Calculated properties

PBE run on GeSc2SeTe3 (Imm2), -1.2% biaxial strain in the (001) plane finished: energy relative to the unstrained cell = 3.310 meV/atom, mean in-plane stress, positive in tension = -1.565 GPa
LDA run on rock-salt InN (Fm-3m) (remark: without LO-TO splitting) finished: highest zone-center phonon = 278 cm⁻¹; vs lab value: InN (F-43m): highest zone-centre phonon = 457 cm⁻¹ (film, Raman scattering)
PBEsol run on ordered Mg0.5Cd0.25Zn0.25S (P3m1) finished: bulk modulus = 63 GPa
SevenNet-0 (machine-learned potential) run on W2GeSi3 (Cmmm) finished: formation energy = -0.29 eV per atom
PBE run on TaSi3Ge4 (P-43m) finished: volume = 23.4 Å³ per atom
PET-OMat-S (machine-learned potential) run on PtAg3 (Pm-3m), on the lattice of Ag3In finished: shear modulus (Hill average) = 20.73 GPa, Young's modulus (Hill average) = 55.69 GPa, elastic constant C11 = 77.49 GPa, elastic constant C12 = 50.24 GPa, elastic constant C44 = 27.45 GPa, Poisson's ratio (Hill average) = 0.344
PBEsol run on CsPbBr2Cl (P4/mmm), -1.6% biaxial strain in the (100) plane finished: volume = 37.9 Å³ per atom
PBE run on ordered Hf0.25Zr0.75O2 (P1), -1.5% uniaxial strain along [001] finished: volume = 11.8 Å³ per atom
PBE run on Zr3TiN4 (R-3m) finished: volume = 11.5 Å³ per atom
LAK run on BaCaTi2O6 (P4/mmm), P4/mmm order with 67% unlike pairs (remark: doubtful: it includes the strain energy of another functional's geometry) finished: energy relative to the Fm-3m order = -9.266 meV/atom
PBEsol+SOC run on Sn3Ge2C (P3m1) finished: density of states within about 0.2 eV of the Fermi level = 0.297 states/eV per atom
PBE run on HfO2 (P3221) finished: calculated band gap = 4.63 eV; vs lab value: HfO2 (phase not stated): band gap = 5.5 eV (bulk)
RPBE run on BaIn2 (P4/nmm), -4.5% uniaxial strain along [110] finished: volume = 36.0 Å³ per atom
PBE run on ordered Sc0.5In0.5N (P-3m1), +2.4% uniaxial strain along [0001] finished: lattice constant a = 3.254 Å, lattice constant c = 16.31 Å, density = 6.253 g/cm³, mean distance to the nearest neighbour = 2.309 Å, shortest distance from N to its first shell of neighbours = 2.270 Å, longest distance from N to its first shell of neighbours = 2.354 Å
PBE run on ordered SnS0.5Se0.5, two-dimensional structure finished: mean distance to the nearest neighbour = 2.657 Å, height between the outermost atoms = 2.814 Å, lattice constant a = 4.170 Å, mean distance from the Sn site to its 3 nearest neighbours = 2.757 Å
rev-vdW-DF2 run on phosphorus trichloride (P63) finished: elastic constant C33 = 8.89 GPa, elastic constant C44 = 5.73 GPa, Poisson's ratio (Hill average) = 0.278
rev-vdW-DF2 run on anatase TiO2 (I41/amd), -2.25% uniaxial strain along [001] finished: volume = 11.4 Å³ per atom; vs lab value: unstrained TiO2 (I41/amd): volume = 11.36 Å³/atom (diffraction)
PET-OMat-S (machine-learned potential) run on Zn2CdMnO4 (P3m1) finished: shear modulus (Hill average) = 31.94 GPa, Young's modulus (Hill average) = 87.26 GPa, elastic constant C11 = 149.4 GPa, elastic constant C12 = 83.73 GPa, elastic constant C13 = 84.81 GPa, elastic constant C33 = 173.5 GPa
MACE-MPA-0 (machine-learned potential) run on Ti2Hf2CN3 (Pmm2) finished: volume = 10.8 Å³ per atom
r²SCAN+D3(BJ) run on TaW3Se3Te5 (Pm) finished: calculated band gap = 0.00 eV
MACE-MPA-0 (machine-learned potential) run on Pd3IrTi4 (P4/mmm) finished: volume = 15.6 Å³ per atom
PBE run on Zn4S3O (P3m1), +2% biaxial strain in the (0001) plane (remark: doubtful: it includes the strain energy of another functional's geometry) finished: energy relative to the unstrained cell = -4.410 meV/atom
MACE-MPA-0 (machine-learned potential) run on In2Cd3GeO8 (Cm) finished: formation energy = -1.48 eV per atom
PBE+D3 run on ordered In0.25Ga0.75Se (Cm), +0.75% uniaxial strain along [100] finished: hole mass (harmonic mean over directions) = 0.197 m_e